How well do first-principles methods describe C10H6S2 (P-1)?

Volume: calculated: PET-OMAD-S+D3(BJ) (machine-learned potential) 10.51 Å³/atom; HSE06+D3 11.65 Å³/atom; r2SCAN+D3(BJ)-ATM 11.25 Å³/atom; rVV10 11.11 Å³/atom; r2SCAN+D3(BJ) 11.1 Å³/atom; PET-OMat-S+D3(BJ) (machine-learned potential) 11.36 Å³/atom | lab: 11.80 Å³/atom (298 K, diffraction)